Calculated properties

## GeTiO4 in Cmmm, on the lattice of GeSiO4
rSCAN results
calculated minimum vertical band gap: 1.999 eV

## Ga1 O3 Sc1 in R32, no. 155, P = 4 GPa
DFT-PBE results
calculated minimum vertical band gap: 3.847 eV

## Al1 Ga1 In2 N4 in Pc, no. 7, (001) plane strained biaxially by +1.6%, remaining dimensions unchanged
HSE06@PBE results
calculated minimum vertical band gap: 1.783 eV

## ordered Hf₀.₇₅Zr₀.₂₅S₂ in C2/m, no. 12, +1.6% strain applied along the [001] axis
DFT-PBE results
calculated minimum vertical band gap: 0.786 eV

## ordered In₀.₇₅Al₀.₂₅N in P3m1, no. 156
DFT-HSE06 results
calculated minimum vertical band gap: 1.295 eV

## tetragonal BaO2 in I4/mmm, +2% uniaxial strain along [100]
GW (G0W0 from PBE) results
calculated minimum vertical band gap: 3.831 eV

## B1 BaS
DFT-PBE results
calculated minimum vertical band gap: 2.348 eV
lab value: smallest direct gap = 3.94 eV (NaCl type, single crystal, 2 K, direct gap at X point)

## Hf1 O4 Sn1 in P4̄m2, no. 115
SCAN results
calculated minimum vertical band gap: 2.564 eV

## YTaO4 in P-4m2
GW (G0W0 from PBE) results
calculated minimum vertical band gap: 4.227 eV
lab value: YTaO4 (C2/c): band gap = 5.0 eV (transmittance)

## Ca4 O1 P2 in I4/mmm, no. 139, ε_biax = +2.25% in the (110) plane
WC results
calculated minimum vertical band gap: 1.379 eV

## CaHBO3 in P21/c, -1% biaxial strain in the (001) plane
HSE06@PBE results
calculated minimum vertical band gap: 6.716 eV

## ordered Si₀.₅Ge₀.₅ in R3̄m, no. 166, +3% strain along the [112̄0] axis, no transverse cell relaxation
DFT-PBEsol results
calculated minimum vertical band gap: 0.164 eV

## rhombohedral BaTiO₃
HSEsol results
calculated minimum vertical band gap: 4.491 eV
lab value: BaTiO3 (tetragonal, P4mm): smallest direct gap = 3.13 eV (single crystal, 298 K, from k^2 extrapolation, optical absorption edge)

## W2SSe3 in P3m1
vdW-DF-cx results
calculated minimum vertical band gap: 1.322 eV

## O3 Pb1 Se1, 2D sheet
DFT-PBE results
calculated minimum vertical band gap: 1.542 eV

## SiO2 in Ima2, +2% uniaxial strain along [100]
GLLB-SC results
calculated minimum vertical band gap: 10.56 eV
lab value: unstrained SiO2 (P42/mnm): optical gap = 8.75 eV (single crystal, 290 K, optical absorption threshold)

## B1 Rb1 Se3 in P2₁/c, no. 14
PBE0@PBE results
calculated minimum vertical band gap: 3.388 eV

## GaAl3O6 in R-3, +2% biaxial strain in the (0001) plane
HSE06@PBE results
calculated minimum vertical band gap: 6.263 eV
lab value: GaAl3O6 (alloy, R-3c): band gap = 7.88 eV (film, XPS energy-loss onset)

## Ba1 O6 Pb1 Sn2 in P4/mmm, no. 123
HSE06@PBE results
calculated minimum vertical band gap: 3.567 eV

## CuAu-I ordered In₀.₅Ga₀.₅As in P4̄m2, no. 115
HSEsol results
calculated minimum vertical band gap: 0.610 eV
lab value: In0.5Ga0.5As (alloy, F-43m): band gap = 0.75 eV

## Ba1 Cl1 Sb1 Sr1 in P4/mmm, no. 123
DFT-HSE06 results
calculated minimum vertical band gap: 0.236 eV

## ordered AlP₀.₅Sb₀.₅ in R3m, no. 160
DFT-HSE06 results
calculated minimum vertical band gap: 0.950 eV

## LaIn2N3 in P-3m1
DFT-HSE06 results
calculated minimum vertical band gap: 1.840 eV

## HgMg3S4 in Cm
DFT-PBE results
calculated minimum vertical band gap: 1.680 eV

## brownmillerite-type Sr₂In₂O₅, -2% strain applied along the [001] axis
DFT (LDA) results
calculated minimum vertical band gap: 0.804 eV

## ordered Sn₀.₅Ge₀.₁Si₀.₄ in Imm2, no. 44
HSE06@PBE results
calculated minimum vertical band gap: 1.250 eV

## Al3BN4 in Pm
HSE06@PBE results
calculated minimum vertical band gap: 5.525 eV

## SnSiO4 in C2, at 1.5 GPa
PBE0@PBE results
calculated minimum vertical band gap: 5.452 eV

## 33R-SiC, -1% strain applied along the [11̄00] axis
DFT (LDA) results
calculated minimum vertical band gap: 3.052 eV
lab value: unstrained SiC (cubic, F-43m): smallest direct gap = 6.0 eV (300 K)

## Ga1 Lu1 O3 in P6₃/mmc, no. 194, (0001) plane strained biaxially by +1%, remaining dimensions unchanged
HSE06@PBE results
calculated minimum vertical band gap: 4.575 eV

## In1 O3 Sc1 in R3c, no. 161
DFT-HSE06 results
calculated minimum vertical band gap: 4.185 eV

## La1 Na1 O6 Zr2 in Imm2, no. 44
DFT-PBE results
calculated minimum vertical band gap: 3.816 eV